{"formula": "Hf3O8Sn", "sg": "I-42m, No. 121", "xc": "hybrid DFT (HSE06)", "theoretical Eg (direct) [eV]": 5.603}
{"formula": "ordered NaIn0.5Ga0.5Te2", "sg": "I-42m, No. 121", "xc": "hybrid DFT (HSE06)", "theoretical Eg (direct) [eV]": 1.361}
{"formula": "Br2HY", "sg": "P63/mmc, No. 194", "xc": "B3PW91", "theoretical Eg (direct) [eV]": 5.031}
{"formula": "ordered ZnSe0.4Te0.6", "sg": "R3m, No. 160", "xc": "hybrid DFT (HSE06)", "theoretical Eg (direct) [eV]": 1.547}
{"formula": "ordered Ga0.25Al0.75P0.5As0.5", "sg": "Amm2, No. 38", "case": "at 4 gigapascals", "xc": "hybrid DFT (HSE06)", "theoretical Eg (direct) [eV]": 2.089}
{"formula": "Ga3AsN2", "sg": "Cmc21", "xc": "TASK", "theoretical Eg (direct) [eV]": 2.364}
{"formula": "C3Si5", "sg": "I-42m, No. 121", "xc": "SCAN+rVV10", "theoretical Eg (direct) [eV]": 0.390}
{"formula": "ordered Mg0.25Cd0.75O", "sg": "P-43m, No. 215", "xc": "HISS", "theoretical Eg (direct) [eV]": 2.632}
{"formula": "Ag3Br6Lu", "sg": "R3, No. 146", "case": "at the lattice parameters of Na3LuBr6", "xc": "rSCAN", "theoretical Eg (direct) [eV]": 2.570}
{"formula": "GeMg2Se4", "sg": "Fd-3m, No. 227", "case": "at 1.5 gigapascals", "expt.": "GeMg2Se4 (orthorhombic, Pnma) at ambient pressure: band gap 2.02 eV (single crystal)", "xc": "HSE12", "theoretical Eg (direct) [eV]": 0.564}
{"formula": "indium monosulfide", "sg": "C2/m, No. 12", "expt.": "InS (β, orthorhombic): smallest direct gap 2.58 eV", "xc": "HSE06+D3(BJ)", "theoretical Eg (direct) [eV]": 1.495}
{"formula": "Ga6AlAs7", "sg": "I-4m2", "xc": "GW (G0W0@r2SCAN)", "theoretical Eg (direct) [eV]": 1.616}
{"formula": "YLuO3", "sg": "R32", "case": "on the lattice of YScO3", "xc": "DFT (r2SCAN)", "theoretical Eg (direct) [eV]": 4.952}
{"formula": "ordered HfS1.5Se0.5", "sg": "C2/m, No. 12", "xc": "rVV10", "theoretical Eg (direct) [eV]": 0.867}
{"formula": "AlAsO6Sr2", "sg": "Fm-3m, No. 225", "xc": "LDA+U", "theoretical Eg (direct) [eV]": 1.277}
{"formula": "strontium hexafluorogermanate", "sg": "Fm-3m, No. 225", "xc": "DFT (PBEsol)", "theoretical Eg (direct) [eV]": 6.280}
{"formula": "HgO3Sr2", "sg": "R-3m, No. 166", "case": "at the lattice parameters of Ba2HgO3", "xc": "revTPSS", "theoretical Eg (direct) [eV]": 2.111}
{"formula": "CdGeO4Sn", "sg": "Pmc21, No. 26", "xc": "r2SCAN+rVV10", "theoretical Eg (direct) [eV]": 1.272}
{"formula": "Sr2LuPO6", "sg": "Fm-3m", "case": "started as Fm-3m", "xc": "BEEF-vdW", "theoretical Eg (direct) [eV]": 4.686}
{"formula": "magnesium germanium phosphide", "sg": "P-4m2, No. 115", "case": "-1% axial strain in the [100] direction", "expt.": "unstrained MgGeP2 (sphalerite, F-43m): band gap 2.0 eV", "xc": "hybrid DFT (HSE06)", "theoretical Eg (direct) [eV]": 1.093, "strain energy per atom [meV per atom]": 0.892, "uniaxial stress (+ tensile, − compressive) [GPa]": -1.222}
{"formula": "wurtzite boron phosphide", "sg": "P63mc, No. 186", "expt.": "BP (F-43m): smallest direct gap 4.25 eV (film, photo- and electroreflectance)", "xc": "hybrid DFT (HSE06)", "theoretical Eg (direct) [eV]": 3.621}
{"formula": "LiNbO3-type zinc metagermanate", "xc": "rSCAN", "theoretical Eg (direct) [eV]": 2.351}
{"formula": "BaLi2O4Sn", "sg": "I-42m, No. 121", "xc": "hybrid DFT (HSE06)", "theoretical Eg (direct) [eV]": 4.354}
{"formula": "Ga5PAs3Sb", "sg": "R3m", "case": "+0.75% uniaxial strain along [11-20]", "xc": "hybrid DFT (HSE06)", "theoretical Eg (direct) [eV]": 0.372}
{"formula": "LiCaAs", "sg": "P63/mmc", "xc": "hybrid DFT (HSE06)", "theoretical Eg (direct) [eV]": 2.202}
{"formula": "CNH6F", "sg": "R3m, No. 160", "case": "under biaxial strain of +1% in the (0001) plane", "xc": "HSE06+D3", "theoretical Eg (direct) [eV]": 8.463, "strain energy per atom [meV per atom]": 0.133, "avg. in-plane stress (+ = tension) [GPa]": 0.460}
{"formula": "Cd3S2Se4Zn3", "sg": "P3m1, No. 156", "xc": "B3LYP", "theoretical Eg (direct) [eV]": 1.913}
{"formula": "SrO3", "sg": "Aea2", "xc": "hybrid DFT (HSE06)", "theoretical Eg (direct) [eV]": 4.419}
{"formula": "NiCrF6", "sg": "R-3", "case": "on the lattice of NiMoF6", "xc": "hybrid DFT (HSE06)", "theoretical Eg (direct) [eV]": 2.846, "maximum atom-resolved spin moment [μ_B]": 1.832}
{"formula": "InGa2N3", "sg": "Imm2", "case": "+1% biaxial strain in the (100) plane", "xc": "DD-PBE0", "theoretical Eg (direct) [eV]": 1.442}
{"formula": "CoIr3Sb4Te4", "sg": "R3, No. 146", "case": "under biaxial strain of +2.4% in the (0001) plane", "xc": "hybrid DFT (HSE06)", "theoretical Eg (direct) [eV]": 1.376, "strain energy per atom [meV per atom]": 18.92, "avg. in-plane stress (+ = tension) [GPa]": 5.593}
{"formula": "SrNiSeO6", "sg": "P312", "case": "on the lattice of SrNiTeO6", "xc": "r2SCAN+rVV10", "theoretical Eg (direct) [eV]": 1.427}